First-principles data

Calculations on rocksalt rubidium fluoride (Fm-3m) with HSE06+D3 yield an elastic constant C33 of 70.6 GPa, an elastic constant C44 of 9.6 GPa and an elastic constant C66 of 9.6 GPa. Experiment gives it a C44 of 9.1 GPa (rock salt, single crystal).

With r2SCAN+D3, we obtain for Fe2Mo3O8 (P63mc) (remark: D3 may have made this false) a lattice constant a of 5.762 Å and a lattice constant c of 9.858 Å. Measurements on it find a = 5.78, c = 10.061 Å (hexagonal polar, 275 K, neutron powder diffraction).

Calculations on monoclinic KCu3S2 (C2/m) with revTPSS yield a formation energy of -0.43 eV per atom.

Calculations on cubic calcium boride (Pm-3m) with rev-vdW-DF2 yield an elastic constant C33 of 440 GPa, an elastic constant C44 of 39.7 GPa and an elastic constant C66 of 39.7 GPa.

With DFT-LDA, we obtain for orthorhombic CuSe3Br (Pmna) a volume of 23.1 Å³ per atom. Experiment gives it a volume of 24.80 Å³/atom (diffraction).

With DFT-LDA, we obtain for cubic europous fluoride (remark: the same as without the splitting, since it is a metal in LDA) a highest phonon at Γ with LO-TO splitting of 299 cm⁻¹. When it is measured, the zone-centre LO phonon is 347 cm⁻¹ (fluorite, 298 K).

Calculations on A15 V3Sn (Pm-3n) with rVV10 yield a spin moment of V of 0.00 μB.

With evGW0, we obtain for red bronze KMo3O9 (C2/m) (on the r2SCAN structure) a theoretical band gap of 1.49 eV.

With r2SCAN meta-GGA, we obtain for kieserite-type FeSO4·H2O a cohesive energy of 4.27 eV per atom.

With optB88-vdW, we obtain for cubic potassium metaniobate an isotropic shear modulus of 117 GPa, an isotropic Young's modulus of 290 GPa, an isotropic Poisson's ratio of 0.236, an elastic constant C11 of 399 GPa, an elastic constant C12 of 75.0 GPa and an elastic constant C13 of 75.0 GPa. As measured, it has a C11 of 255 GPa (cubic perovskite) and a C12 of 80 GPa (cubic perovskite).

Calculations on diopside (calcium magnesium disilicate) with PBE+D3 yield a volume of 11.1 Å³ per atom. In the lab, CaMgSi2O6 (C2/c) shows a volume of 10.96 Å³/atom (297 K, diffraction).

Calculations on Ni3S4 (Fd-3m) with DFT-LDA yield a magnetic moment of 0.00 μB per atom.

With r2SCAN meta-GGA, we obtain for rocksalt vanadium(III) nitride a lattice constant a of 4.148 Å. Experimentally, VN (Fm-3m) has a = 4.124 Å (diffraction).

With vdW-DF2, we obtain for α-divanadium pentoxide a formation energy of -2.58 eV per atom. Measurements on it find a formation enthalpy of -1551.3 kJ/mol (298 K).

With revPBE, we obtain for tetragonal triuranium silicide a magnetic moment of 0.00 μB per atom.

Calculations on ceria (ceric oxide) with PBE+D3 (remark: without LO-TO splitting) yield a highest zone-center phonon of 429 cm⁻¹. In the lab, it shows a highest zone-centre phonon of 464 cm⁻¹ (cubic fluorite, ceramic, 300 K, Raman scattering).

Calculations on monoclinic double perovskite Sr2InNbO6 with PBE+D3 yield a volume of 13.5 Å³ per atom. In the lab, Sr2InNbO6 (P21/c) shows a volume of 13.35 Å³/atom (diffraction).

Calculations on orthorhombic Dy4GaSbS9 (Aea2) with HSE06 hybrid DFT (remark: 4f levels left out) yield a theoretical band gap of 3.15 eV. In the lab, it shows a band gap of 2.58 eV (orthorhombic).

Calculations on fluorite-type strontium dichloride (Fm-3m) with RPBE yield an isotropic shear modulus of 10.9 GPa, an isotropic Young's modulus of 29.1 GPa, an isotropic Poisson's ratio of 0.329, an elastic constant C11 of 59.3 GPa, an elastic constant C12 of 12.8 GPa and an elastic constant C13 of 12.8 GPa. As measured, it has a shear modulus of 14.34 GPa (fluorite, single crystal, 300 K, isotropic Hill average from single-crystal elastic constants, ultrasonic pulse), a Poisson's ratio of 0.292, a C11 of 68 GPa (fluorite, single crystal, 300 K, ultrasonic) and a C12 of 17.3 GPa (195 K, ultrasonic pulse echo).

With revPBE+D3, we obtain for CoTiO3 (R-3) (remark: D3 may have made this false; of the electrons alone, at long wavelengths) a refractive index of 3.47 and a birefringence of 0.843.

With r2SCAN+rVV10, we obtain for Cu3Mg(OH)6Cl2 (P-3m1) a cohesive energy of 3.90 eV per atom.

Calculations on triclinic NaCaB5O6(OH)6·5H2O (P-1) with PBE+D3 yield a lattice constant a of 6.609 Å, a lattice constant b of 8.710 Å, a lattice constant c of 12.772 Å, a cell angle α of 104.96 degrees, a cell angle β of 90.59 degrees and a cell angle γ of 108.39 degrees.

Calculations on Cs3As (P63cm) with PBE0 yield a volume of 48.7 Å³ per atom. Measurements on it find a volume of 46.77 Å³/atom (293 K, diffraction).

Calculations on rocksalt europium sulphide with HSE06 hybrid DFT yield a spin moment of Eu of 6.89 μB.